Calculated properties

According to GGA-PBEsol, Mg2TlAlCl8 (No. 65) (at 1.5 GPa) has a mean electron mass of 0.55 m_e.
According to PBE+D3(BJ), beta-GaS (P63/mmc) has a lattice constant a of 3.587 Å, a lattice constant c of 15.42 Å, a density of 3.936 g/cm³, a mean distance to the nearest neighbour of 2.340 Å, a shortest distance from Ga to its first shell of neighbours of 2.340 Å and a longest distance from Ga to its first shell of neighbours of 2.447 Å. In experiments on GaS (P63/mmc), a = 3.585, c = 15.5 Å (hP8) and the density is 3.86 g/cm³ (hexagonal (lamellar)).
At the LDA level, thallous chloride (No. 225) shows a Poisson's ratio (Hill average) of 0.364, a longitudinal speed of sound in a polycrystal of 2.480 km/s, a transverse speed of sound in a polycrystal of 1.148 km/s and an elastic Debye temperature of 123.6 K. Experiment gives TlCl (CsCl type, Pm-3m) a transverse speed of sound of 1.147 km/s (300 K, Hill average from single-crystal constants, ultrasonic pulse). Experiment gives TlCl (Pm-3m) a Poisson's ratio of 0.33, a longitudinal speed of sound of 2.26 km/s (298 K) and a Debye temperature of 141 K (from elastic constants, ultrasonic elastic constants at 150-300 K).
According to GGA-PBEsol, NiAs2 (C2/c) (+3% uniaxial strain along [001]) has a lattice constant a of 6.545 Å, a lattice constant b of 5.887 Å, a lattice constant c of 6.113 Å, a density of 6.680 g/cm³, a mean distance to the nearest neighbour of 2.297 Å and a shortest distance from As to its first shell of neighbours of 2.297 Å. As measured, unstrained NiAs2 (rammelsbergite, Pnnm) has a density of 7.091 g/cm³ (X-ray density).
At the GFN1-xTB (tight binding) level, Ti3GeO8 (No. 65) (-2.4% biaxial strain in the (010) plane) (remark: doubtful) shows a mean electron mass of 1.56 m_e.
According to GGA-PBEsol, ordered Ga0.75Al0.25Sb (No. 9) has a calculated band gap of 0.23 eV.
According to GGA-PBE, ordered Mg0.5Zn0.5Se (No. 115) (-0.5% biaxial strain in the (100) plane) (remark: without LO-TO splitting) has a top optical phonon of 295 cm-1.
At the GGA-PBEsol level, CuRh2Se4 (No. 227) (+1% biaxial strain in the (110) plane, other dimensions held) (remark: doubtful: the average over energy may be far from the value at the Fermi level itself, and can even change the other way) shows a density of states within about 0.4 eV of the Fermi level of 0.447 states/eV per atom.
At the MACE-MPA-0+D3(BJ) (machine-learned potential) level, Ca3ZnO4 (No. 221) (remark: without LO-TO splitting) shows a top optical phonon of 417 cm-1.
At the GGA-PBEsol level, TiSi2O6 (No. 21) shows a density of 2.344 g/cm³, a mean distance to the nearest neighbour of 1.643 Å, a lattice constant a of 5.155 Å, a lattice constant c of 5.826 Å and a mean distance from the Ti site to its 4 nearest neighbours of 1.801 Å.
At the GGA-PBE level, YInN2 (P4/nmm) shows a lattice constant a of 3.443 Å, a lattice constant c of 9.418 Å, a density of 6.891 g/cm³, a mean distance to the nearest neighbour of 2.307 Å, a shortest distance from N to its first shell of neighbours of 2.244 Å and a longest distance from N to its first shell of neighbours of 2.436 Å.
At the GGA-PBEsol level, HfTaMoSi6 (No. 3) (+1.2% biaxial strain in the (100) plane) shows a longest distance from Hf to its first shell of neighbours of 2.848 Å and a strain normal to the (100) plane of -0.501 %.
At the HSE06@PBE level, InGa2AlO6 (No. 146) (+3% biaxial strain in the (0001) plane) shows a calculated band gap of 3.47 eV.
At the HSE06 level, Nb4VN5 (C2/m) (remark: not the ground state) shows a net moment of 0.18 μB/atom.
At the revPBE level, Ta (Im-3m) (remark: doubtful: it includes the strain energy of another functional's geometry) shows an energy relative to the P42/mnm structure of 7.23 meV/atom.
According to LDA, YScAlN3 (No. 156) (-1.2% uniaxial strain along [1-100]) has a volume of 10.9 Å³/atom.